Calculated properties

1. Hf2TiSSe5 in Cm, no. 8, P = 6 GPa: DFT-LDA density of states within about 0.2 eV of the Fermi level 0.201 states/eV per atom
2. Ta2Nb2VN5 in P3m1, no. 156: DFT-LDA density of states within about 0.2 eV of the Fermi level 0.117 states/eV per atom
3. Mo2Pd5Ir in Amm2, no. 38, shear strain of +3.38% between the [100] and [001] directions: LDA (VWN) density of states within about 0.2 eV of the Fermi level 0.799 states/eV per atom
4. YScSn in P4/nmm, no. 129: vdW-DF-cx density of states within about 0.2 eV of the Fermi level 0.976 states/eV per atom
5. LuAuSi in P6_3/mmc, no. 194: TM (remark: doubtful) density of states within about 0.2 eV of the Fermi level 0.337 states/eV per atom
6. ZrGe in Cmcm, -1.5% biaxial strain in the (001) plane: SCAN density of states within about 0.2 eV of the Fermi level 0.307 states/eV per atom, mean Fermi velocity 4.599 10⁵ m/s, energy relative to the unstrained cell 6.241 meV/atom, mean in-plane stress, positive in tension -3.630 GPa
7. Ge3C in Imm2, no. 44: DFT-LDA density of states within about 0.2 eV of the Fermi level 0.233 states/eV per atom, shear modulus (Hill average) 42.56 GPa, Young's modulus (Hill average) 111.3 GPa, Poisson's ratio (Hill average) 0.307, Vickers hardness (empirical estimate) 6.426 GPa, longitudinal speed of sound in a polycrystal 5.126 km/s
8. CaLiIn5 in P4/mmm, on the lattice of CaZnIn5: AM05 density of states within about 0.2 eV of the Fermi level 0.470 states/eV per atom
9. Nb4Pt in Fmmm, no. 69: DFT (PBEsol) density of states within about 0.2 eV of the Fermi level 1.018 states/eV per atom, shear modulus (Hill average) 58.80 GPa, Young's modulus (Hill average) 160.9 GPa, Poisson's ratio (Hill average) 0.368, longitudinal speed of sound in a polycrystal 5.033 km/s, transverse speed of sound in a polycrystal 2.301 km/s
10. Nb3IrPd2 in P4/mmm, no. 123: MS0 density of states within about 0.2 eV of the Fermi level 0.702 states/eV per atom
11. L12 Ni3Al, under biaxial strain of -0.8% in the (001) plane: optB86b-vdW+SOC density of states within about 0.2 eV of the Fermi level 0.928 states/eV per atom, largest spin moment on one atom 0.230 μB, largest orbital moment on one atom, in size 0.013 μB [measured: unstrained Ni3Al (cubic Cu3Au type (L1_2), Pm-3m): ordered moment = 0.075 μB (for Ni, magnetisation)]
12. Zr2TiAg in P42/mmc: DFT (r2SCAN) density of states within about 0.2 eV of the Fermi level 1.236 states/eV per atom
13. Ca2YS3 in P-3m1, no. 164, +3% strain applied along the [0001] axis: DFT (PBEsol) density of states within about 0.2 eV of the Fermi level 0.212 states/eV per atom, energy relative to the unstrained cell 5.694 meV/atom, uniaxial stress, positive in tension 2.888 GPa
14. Pb4GeSn3 in P-43m, no. 215: r²SCAN+SOC density of states within about 0.2 eV of the Fermi level 0.131 states/eV per atom
15. MgHf2C in R-3m, no. 166: hybrid DFT (HSE06) density of states within about 0.2 eV of the Fermi level 0.378 states/eV per atom, mean Fermi velocity 4.216 10⁵ m/s
16. Cd4Pt2InAl in P-6m2, no. 187, with the lattice vectors of Mg4Pt2InAl: DFT (PBEsol) density of states within about 0.2 eV of the Fermi level 0.233 states/eV per atom
17. AgPbBi in C2/m, no. 12: N12 (remark: doubtful: the cells may differ in a second way, such as a distortion that only some of them made, so their differences needn't come from the stated change) density of states within about 0.2 eV of the Fermi level 0.308 states/eV per atom
18. MnCo2CuN in P4/mmm: DFT (PBEsol) density of states within about 0.2 eV of the Fermi level 0.961 states/eV per atom, spin polarisation near the Fermi level -16.38 %, shear modulus (Hill average) 93.51 GPa, Young's modulus (Hill average) 243.7 GPa, elastic constant C11 400.6 GPa, elastic constant C12 136.9 GPa
19. In4PSb3 in R3m: rSCAN density of states within about 0.2 eV of the Fermi level 0.039 states/eV per atom
20. FeB in P-6m2, no. 187, under biaxial strain of +0.75% in the (11-20) plane: DFT (PBEsol) density of states within about 0.2 eV of the Fermi level 0.449 states/eV per atom, mean Fermi velocity 3.557 10⁵ m/s, energy relative to the unstrained cell 1.704 meV/atom, mean in-plane stress, positive in tension 4.607 GPa
21. Co2RuSi2 in I4/mmm, no. 139: DFT (PBEsol) density of states within about 0.2 eV of the Fermi level 1.223 states/eV per atom, elastic constant C11 219.0 GPa, elastic constant C12 231.6 GPa, elastic constant C13 197.1 GPa, elastic constant C33 310.9 GPa, elastic constant C44 30.78 GPa
22. AgBi3Se6 in P-1, no. 2: vdW-DF3-opt1 density of states within about 0.2 eV of the Fermi level 0.367 states/eV per atom
23. Pd5GeSi4 in P4/mmm, on the lattice of Ru5GeSi4: DFT (PBEsol) (remark: doubtful) density of states within about 0.2 eV of the Fermi level 0.303 states/eV per atom
24. Pt6Ge2S in P-62m, no. 189: MS2 density of states within about 0.2 eV of the Fermi level 0.321 states/eV per atom